First-principles data

Mg4ZnS2Te3 (R3m, no. 160) was studied in PET-OMat-S (machine-learned potential), where its atomic volume equals 28.7 Å³/atom. Ba4Zr3SnO12 (Im-3m, no. 229) was studied in HSE06@PBE, where its calculated lowest direct band-gap energy E_dir equals 5.764 eV. Within HSE06@PBE, TlPbCl2Br (Pmma) (at 3 GPa) is found to have a calculated lowest direct band-gap energy E_dir of 2.322 eV. ScP (F-43m) was studied in GGA-PBE, where its atomic volume equals 26.0 Å³/atom. When ScP (Fm-3m) is measured, the volume is 18.74 Å³/atom (diffraction). Ga7AlP8 (P3m1, no. 156) (-3% biaxial strain in the (0001) plane) was studied in GGA-PBEsol, where its average electron effective mass equals 0.31 m0. Within r²SCAN, ScAg2CoF7 (Imma, no. 74) is found to have a largest atomic spin magnetic moment of 2.760 Bohr magnetons. Within GGA-PBEsol, Cu3NbS4 (P-43m, no. 215) (on the lattice of Cu3VS4) is found to have a directionally averaged hole effective mass (harmonic mean) of 0.703 m0. BaMgGe (F-43m, no. 216) was studied in LDA (remark: doubtful: the gap is so narrow that the bands may be crossed or inverted), where its calculated lowest direct band-gap energy E_dir equals 0.704 eV. Lu2Y3V2O12 (C2/m, no. 12) was studied in r²SCAN, where its magnetization M equals 0.05 μ_B/atom. Within MACE-MPA-0 (machine-learned potential), CoPd (P-6m2, no. 187) (+0.75% uniaxial strain along [0001]) (remark: without LO-TO splitting) is found to have a highest Γ-point phonon frequency of 219 cm^-1. Within GGA-PBEsol, TaVO5 (C2/m) is found to have an atomic volume of 16.9 Å³/atom. Experiment gives TaVO5 (Pnma) a volume of 16.19 Å³/atom (diffraction). ScV3ZnO8 (Cc, no. 9) was studied in r²SCAN, where its magnetization M equals 0.00 μ_B/atom. CuSiSb2 (P4/mmm, no. 123) (at 2 GPa) was studied in PW91+SOC, where its electronic density of states near the Fermi level (within about 0.2 eV) equals 0.512 states/eV per atom. Within r2SCAN+rVV10, AlB2N3 (C2/m) is found to have a lattice constant a of 13.72 Å, a lattice parameter b of 2.661 Å, a unit-cell edge length c of 8.119 Å, a mass density of 2.439 g/cm^3, an average nearest-neighbor distance of 1.487 Å and a β angle of the conventional unit cell of 123.6 degrees. FeNi9 (P-6m2) was studied in EAM (force field), where its bulk modulus B0 equals 152 GPa. Within GGA-PBE, GeSi3 (P3m1, no. 156) (-1.6% uniaxial strain along [0001]) is found to have a lattice constant a of 3.912 Å, a unit-cell edge length c of 6.343 Å, a mass density of 3.099 g/cm^3, an average nearest-neighbor distance of 2.375 Å, a shortest center-to-vertex distance in the Si coordination polyhedron of 2.359 Å and a longest Si bond length in the first coordination shell of 2.417 Å. Within LDA, CoIr2NiSi4 (Pm, no. 6) (at 4 GPa) is found to have an electronic density of states near the Fermi level (within about 0.2 eV) of 0.307 states/eV per atom. Within rSCAN, TaSi2C3 (Imm2, no. 44) (remark: doubtful: it includes the strain energy of another functional's geometry) is found to have a ΔEf of -0.01 eV per atom. TiCo (R-3m, no. 166) was studied in revTPSS (remark: doubtful: it includes the strain energy of another functional's geometry), where its ΔEf equals -0.04 eV per atom. Experimentally, TiCo (Pm-3m) has a formation enthalpy of -82.6 kJ/mol (298 K, direct synthesis calorimetry). LiCa3MgB3N6 (R-3m, no. 166) (+1.2% biaxial strain in the (0001) plane) was studied in HSE, where its calculated lowest direct band-gap energy E_dir equals 3.743 eV. Pd2TeSe3 (P21, no. 4) (+2.4% biaxial strain in the (010) plane, other dimensions held) was studied in GGA-PBEsol, where its calculated band gap equals 0.00 eV. Within GGA-PBE, LiBeAs (P63/mmc, no. 194) is found to have a ΔEf of -0.45 eV per atom. RbLaMnO3 (C2/m, no. 12) was studied in PBE+U, where its magnetization M equals 0.00 μ_B/atom. YAlInN3 (P3m1, no. 156) was studied in GGA-PBEsol, where its calculated band gap equals 1.52 eV.